* Zr<sub>2</sub>P<sub>3</sub>S (P4mm, tetragonal): r2SCAN mean atomic volume 17 Å3/atom
* Ba<sub>3</sub>Sr<sub>2</sub>Ge<sub>3</sub> (I-42m, tetragonal): r2SCAN mean atomic volume 36 Å3/atom
* Sb<sub>2</sub>TeSe<sub>2</sub> (R-3m, rhombohedral): r2SCAN+rVV10 mean atomic volume 29 Å3/atom [lab value: Sb2TeSe2 (R3m): volume 28.79 Å³/atom (diffraction)]
* Na2CaOsH6 (R-3): r2SCAN mean atomic volume 11 Å3/atom
* MgCuGa (Imma): r2SCAN mean atomic volume 15 Å3/atom
* AgZn<sub>2</sub>InSe<sub>4</sub> (I-4, tetragonal): r2SCAN mean atomic volume 25 Å3/atom
* SrZrN<sub>2</sub> (P6<sub>3</sub>/mmc, hexagonal): r2SCAN mean atomic volume 14 Å3/atom
* PbIn<sub>2</sub>S<sub>4</sub> (Pnma, orthorhombic): r2SCAN mean atomic volume 23 Å3/atom [lab value: volume 22.13 Å³/atom (diffraction)]
* CrSb2S4Br (C2/m): r2SCAN+rVV10 mean atomic volume 23 Å3/atom
* PtSe<sub>2</sub> (P-3m1, trigonal): r2SCAN mean atomic volume 23 Å3/atom [lab value: volume 20.18 Å³/atom (diffraction)]
* NaTaTe<sub>2</sub> (P2<sub>1</sub>/m, monoclinic): r2SCAN+rVV10 mean atomic volume 25 Å3/atom
* TlMo2N4 (I-4): r2SCAN mean atomic volume 21 Å3/atom
* Mg8Mo5Pd7 (P4/mmm): PBEsol mean atomic volume 16 Å3/atom
* LaAuAl (I4<sub>1</sub>md, tetragonal): PBE mean atomic volume 25 Å3/atom
* RbSbO<sub>2</sub> (P2<sub>1</sub>/m, monoclinic): HSE06+D3 mean atomic volume 20 Å3/atom
* SrCu2(BO3)2 (I-42m): r2SCAN mean atomic volume 12 Å3/atom [lab value: volume 12.21 Å³/atom (100 K, diffraction)]
* LaIO<sub>4</sub> (Cc, monoclinic): r2SCAN+rVV10 mean atomic volume 15 Å3/atom
* SrIrAs (P2<sub>1</sub>3, cubic): r2SCAN+rVV10 mean atomic volume 23 Å3/atom
* Ba<sub>2</sub>SnH<sub>6</sub> (R-3m, rhombohedral): r2SCAN mean atomic volume 17 Å3/atom
* LaBiMn<sub>2</sub>O<sub>6</sub> (R3, rhombohedral): r2SCAN mean atomic volume 12 Å3/atom
* SrCa2CdO4 (Cmmm): r2SCAN mean atomic volume 14 Å3/atom
* Cr<sub>2</sub>SeS<sub>2</sub> (P-1, triclinic): r2SCAN mean atomic volume 18 Å3/atom
* Cs<sub>2</sub>Te (Pnma, orthorhombic): r2SCAN mean atomic volume 53 Å3/atom
* Ca2AgSbTe4 (Cmmm): rev-vdW-DF2 mean atomic volume 30 Å3/atom